Calculated properties

## Cs<sub>2</sub>CuInBr<sub>6</sub> (space group R-3m)
HSE06 hybrid DFT results
calculated smallest valence-to-conduction band separation at the same k-point: 1.27 eV

## BaNiC<sub>2</sub> (space group I-4m2)
r2SCAN+rVV10 results
magnetization M: 0.00 μB per atom

## BaCrHO<sub>2</sub> (space group Amm2)
r2SCAN meta-GGA results
E<sub>form</sub>: -2.11 eV per atom

## CsLi3(N3)4 (space group P-4)
r2SCAN meta-GGA results
average volume per atom: 17.3 A^3/atom

## CrOF (space group Cmcm)
r2SCAN+rVV10 results
largest site-resolved magnetic moment: 2.42 Bohr magnetons
μ<sub>0M</sub>: 0.98 T
E(lowest non-FM order) − E(FM): 0.0 meV per magnetic atom

## Pd(OH)<sub>2</sub> (space group P-3m1)
HSE06 hybrid DFT results
calculated smallest valence-to-conduction band separation at the same k-point: 3.02 eV

## Li<sub>5</sub>Cr<sub>2</sub>RuO<sub>8</sub> (space group C2)
r2SCAN meta-GGA results
average volume per atom: 8.5 A^3/atom

## CaPb2TeO6 (space group P21/c)
DFT (PBE) results
density ρ: 7.55 g/cm^3
decomposition energy (negative if stable): 0 meV atom⁻¹
atomisation energy per atom: 4.43 eV per atom
experimental value: CaPb2TeO6 (monoclinic): density 7.888 g/cm³ (X-ray density)

## CaGd2H6 (space group I4/mmm)
r2SCAN meta-GGA results
E<sub>form</sub>: -0.70 eV per atom

## NaIrSe<sub>2</sub> (space group Fd-3m)
r2SCAN meta-GGA results
density ρ: 7.73 g/cm^3
decomposition energy (negative if stable): 38 meV atom⁻¹
atomisation energy per atom: 4.03 eV per atom

## trigonal Na<sub>4</sub>Ti<sub>5</sub>O<sub>12</sub>
HSE06 hybrid DFT results
calculated energy band gap: 4.21 eV

## NiMnVO4 (space group Imma)
r2SCAN meta-GGA results
calculated energy band gap: 0.23 eV

## Sr(SeH)Br (space group P6<sub>3</sub>mc)
r2SCAN+rVV10 results
E<sub>form</sub>: -1.43 eV per atom

## LuCl<sub>3</sub> (space group R-3)
HSE06+D3 results
E<sub>form</sub>: -2.52 eV per atom
experimental value: LuCl3 (C2/m): formation enthalpy -227.8 kcal/mol, or -2.47 eV/atom (298 K, solution calorimetry)

## Na2BeF4 (space group I4/mmm)
r2SCAN0 results
average volume per atom: 9.7 A^3/atom
experimental value: Na2BeF4 (P21/c): volume 12.51 Å³/atom (diffraction)

## BeThF6 (space group Fm-3m)
HSE06 hybrid DFT results
calculated smallest valence-to-conduction band separation at the same k-point: 9.14 eV

## SrCu2O2 (space group I41/amd)
r2SCAN+rVV10 results
average volume per atom: 14.3 A^3/atom

## CsNaAg<sub>4</sub>Te<sub>3</sub> (space group P4/mmm)
DFT (PBE) results
average volume per atom: 29.0 A^3/atom

## Co<sub>2</sub>P<sub>4</sub>O<sub>13</sub> (space group P2<sub>1</sub>/m)
r2SCAN+U results
average volume per atom: 11.8 A^3/atom

## TlCuHgTe<sub>2</sub> (space group Pnma)
r2SCAN+rVV10 results
G: 9 GPa
Young's modulus of elasticity: 24 GPa

## Mg<sub>2</sub>FeSb<sub>2</sub> (space group I-42d)
r2SCAN meta-GGA results
E<sub>form</sub>: -0.14 eV per atom

## LiAgO2 (space group P21/m)
r2SCAN+rVV10 results
density ρ: 5.26 g/cm^3
decomposition energy (negative if stable): 81 meV atom⁻¹
atomisation energy per atom: 3.47 eV per atom

## RbZn4SbAs2 (space group P4/mmm)
r2SCAN meta-GGA results
density ρ: 5.39 g/cm^3
decomposition energy (negative if stable): 19 meV atom⁻¹
atomisation energy per atom: 2.19 eV per atom

## K<sub>4</sub>Mn<sub>3</sub>NiP<sub>4</sub> (space group P-42m)
r2SCAN meta-GGA results
remark: the magnetic order is undecided
magnetization M: 0.25 μB per atom

## K<sub>3</sub>Mo<sub>2</sub>NF<sub>6</sub> (space group I4/mmm)
r2SCAN meta-GGA results
density ρ: 3.84 g/cm^3
decomposition energy (negative if stable): 265 meV atom⁻¹
atomisation energy per atom: 4.24 eV per atom

## LiPb<sub>2</sub>NbO<sub>5</sub> (space group P4mm)
HSE06 hybrid DFT results
calculated smallest valence-to-conduction band separation at the same k-point: 3.12 eV

## GaBrCl<sub>2</sub> (space group C2/m)
rev-vdW-DF2 results
density ρ: 2.99 g/cm^3
decomposition energy (negative if stable): 6 meV atom⁻¹

## FeOCl (space group Pca2<sub>1</sub>)
r2SCAN+U results
largest site-resolved magnetic moment: 3.74 Bohr magnetons
μ<sub>0M</sub>: 0.00 T
E(lowest non-FM order) − E(FM): -192 meV per magnetic atom

## Na<sub>2</sub>Mn<sub>5</sub>Cl<sub>12</sub> (space group P2/m)
r2SCAN+U+rVV10 results
density ρ: 2.78 g/cm^3
decomposition energy (negative if stable): 11 meV atom⁻¹

## KN<sub>3</sub> (space group P2/m)
r2SCAN meta-GGA results
decomposition energy (negative if stable): 24 meV atom⁻¹

## BaSrHg (space group I4mm)
r2SCAN meta-GGA results
average volume per atom: 42.0 A^3/atom

## LiBiO3 (space group Pccn)
r2SCANh results
magnetization M: 0.00 μB per atom